Calculated properties

According to HSE06, Zn3Pd3Mg5Lu (Imm2) has a calculated Eg of 0.0 eV.

At the LDA level, Bi2O2Se (bismuth oxyselenide) (I4/mmm) ((100)-plane biaxial strain: +3%, cell clamped out of plane) (remark: doubtful: the gap is so narrow that the bands may be crossed or inverted) shows a calculated Eg of 0.0 eV.

According to SCAN+rVV10, YMg2N (R-3m) has a calculated Eg of 0.0 eV.

At the HSE06 level, AgLu2Mg (Fm-3m) shows a calculated Eg of 0.0 eV.

At the WC level, BiPbF5 (C2/c) shows a calculated Eg of 3.3 eV.

According to DD-r2SCANH, Mg2RbCsAs2 (P4mm) (lattice parameters set to CsRbMg2P2 values) has a calculated Eg of 2.4 eV.

At the r2SCAN level, SrMgF2 (R-3m) shows a calculated Eg of 0.0 eV.

According to LDA, Rb2K2CdBi2 (R-3m) has a calculated Eg of 0.3 eV.

According to PBEsol, Zn2LaBaSi2 (C2/m) has a calculated Eg of 0.0 eV.

At the vdW-DF-cx level, laitakarite (Bi4Se3) (-4.5% uniaxial deformation along [1-100]) shows a calculated Eg of 0.0 eV.

According to PBEsol+D3(BJ), Bi2SrO4 (R-3m) has a calculated Eg of 2.3 eV.

According to HSE06, In3NAs2 (P3m1) ((10-10)-plane biaxial strain: +2%, cell clamped out of plane) has a calculated Eg of 0.0 eV.

According to HSE06, AlScYN3 (P3m1) (-2% uniaxial deformation along [0001]) has a calculated Eg of 1.2 eV.

According to HSE06, Si3Se4 (Pbam) (-1.6% uniaxial strain along [010]) has a calculated Eg of 0.0 eV.

According to M05-2X, GaInCdTe4 (I-4) has a calculated Eg of 4.1 eV.

At the B3LYP level, CN6O (Pnma) (2 GPa) shows a calculated Eg of 5.1 eV.

At the PBE0 level, ScGa2AlN4 (P-42m) (-2.4% biaxial strain in the (100) plane, other dimensions held) shows a calculated Eg of 4.8 eV.

At the LAK level, VW2N3 (R32) shows a calculated Eg of 0.0 eV.

According to HSE06, AuLi2Cl (Fm-3m) has a calculated Eg of 1.3 eV.

Experimentally, Ba2BiTaO6 (R-3) has a band gap of 3.2 eV (film, 40 nm, optical absorption). At the HSE06 level, Ba2BiTaO6 (C2/m) (+1% biaxial strain in the (100) plane) shows a calculated Eg of 3.5 eV.

When CuScO2 (phase not stated) is measured, the optical gap is 3.3 eV. At the RS-DDH level, CuScO2 (P-421m) shows a calculated Eg of 2.3 eV.

According to HSE06+D3(BJ), Bi3SbTe6 (Cm) has a calculated Eg of 0.6 eV.

In experiments on PbO2 (β, P42/mnm) at ambient pressure, the optical gap is 1.7 eV. According to AM05, PbO2 (lead(IV) oxide) (Pnnm) (4.5 GPa) has a calculated Eg of 0.2 eV.

As measured, unstrained AlP (zincblende, F-43m) has a band gap of 2.52 eV (300 K, indirect). At the LDA level, AlP (aluminium phosphide) (P42/mnm) (ε_biax = +1% in the (100) plane) shows a calculated Eg of 1.6 eV.

According to PBEsol, Al3LiAs2Se2 (P-4m2) has a calculated Eg of 1.8 eV.

At the r2SCAN0 level, BiCa4TeSBr (I-4m2) shows a calculated Eg of 2.8 eV.

At the HSE06 level, Si3P4 (P63/m) shows a calculated Eg of 0.6 eV.

According to HSE06+D3(BJ), GeAsSe (Pnna) (ε = +2.25% along [010], all other strain components zero) has a calculated Eg of 2.3 eV.

At the HSE06 level, Zn3HgSe2Te2 (R3m) (-1% uniaxial deformation along [1-100]) shows a calculated Eg of 0.4 eV.

At the LAK level, SnTi2MgSrO8 (Cm) shows a calculated Eg of 3.5 eV.

According to HISS, Al3Ag4 (Immm) (ε_biax = +2% in the (001) plane) has a calculated Eg of 0.0 eV.

Experiment gives InAs (wurtzite, P63mc) a band gap of 0.44 eV (nanostructure, 300 K, polarized photocurrent spectroscopy). At the HSE06 level, wurtzite InAs (P63mc) (-0.8% uniaxial strain along [0001]) shows a calculated Eg of 0.5 eV.